How well do first-principles methods describe alpha-LiGaSiO4?

Volume: calculated: DFT (r2SCAN) 11.62 Å³/atom | lab: 11.64 Å³/atom (diffraction)